Crystal & Space group & Case & Method & Remark & Result & measured \\
\hline
orthorhombic Sc$_{2}$Ni$_{2}$Ga & #71 & - & PBEsol & - & Debye temperature Θ$_{D}$ from the average sound velocity 360.6 K & - \\
tetragonal Ca$_{2}$HgNBi & #123 & - & LDA (VWN) & - & density of states N(E) averaged over approximately E$_{F}$ ± 0.2 eV 0.306 states/eV per atom & - \\
trigonal BaPb$_{2}$Te$_{3}$ & #164 & - & revTPSS & - & CBM effective mass 0.19 mₑ & - \\
trigonal Pd$_{9}$Al$_{2}$Cd & #164 & - & r²SCAN+rVV10 & - & density of states N(E) averaged over approximately E$_{F}$ ± 0.4 eV 0.760 states/eV per atom & - \\
CsCl-type MnRh & - & - & r2SCAN & without LO-TO splitting & highest-frequency Γ mode without LO–TO splitting 233 1/cm & - \\
tetragonal Pb$_{2}$CdSnTe$_{4}$ & #99 & -0.8% biaxial strain in the (110) plane & r2SCAN & - & density of states N(E) averaged over approximately E$_{F}$ ± 0.2 eV 0.068 states/eV per atom; strain energy per atom 1.551 meV per atom; mean in-plane stress (negative in compression) -0.978 GPa & - \\
tetragonal ordered HgS$_{0.25}$Se$_{0.5}$Te$_{0.25}$ & #115 & - & PBEsol & without LO-TO splitting & highest-frequency Γ mode without LO–TO splitting 222 1/cm & - \\
tetragonal BaAuInGe$_{2}$ & #107 & - & PBEsol & without LO-TO splitting & highest-frequency Γ mode without LO–TO splitting 173 1/cm & - \\
tetragonal Li$_{2}$ZnSnS$_{4}$ & #121 & - & vdW-DF-C09 & - & bulk modulus K 47 GPa & - \\
tetragonal HfW$_{3}$ & #123 & - & LDA (VWN) & - & density of states N(E) averaged over approximately E$_{F}$ ± 0.2 eV 0.802 states/eV per atom; mean Fermi velocity ⟨v$_{F}$⟩ 5.857 10⁵ m/s & - \\
tetragonal ZrTe & #129 & - & optB88-vdW & - & average volume per atom 26 Å³/atom & ZrTe (P-6m2): volume 23.63 Å³/atom (diffraction) \\
Sc2Cu2S2TeSe & Cm & - & HSE06 & - & calculated electronic band gap 1.2 eV & - \\
rhombohedral InS & #160 & -2.4% biaxial strain in the (0001) plane & r²SCAN+D3(BJ) & - & lattice strain perpendicular to the (0001) planes 1.739 % & - \\
rhombohedral MnPd$_{3}$ & #166 & - & r2SCAN & - & density of states N(E) averaged over approximately E$_{F}$ ± 0.4 eV 0.747 states/eV per atom; spin polarization around the Fermi energy -21.44 %; maximum site-projected spin moment 4.254 Bohr magnetons & MnPd3 (long-period Cu3Au-type superlattice, I4/mmm): ordered moment 4.1 μB (powder, for Mn, neutron diffraction) \\
W4MoC5 & P-6m2 & - & PBEsol+DMFT & - & largest lasting magnetic moment of any d shell in the paramagnetic regime 0.051 Bohr magnetons; largest equal-time local magnetic moment of any d shell 1.703 Bohr magnetons; quasiparticle mass renormalization 1.014 & - \\
tetragonal MgIn$_{2}$ZrN$_{4}$ & #121 & - & r²SCAN+D3(BJ)-ATM & - & formation enthalpy -0.8 eV atom⁻¹ & - \\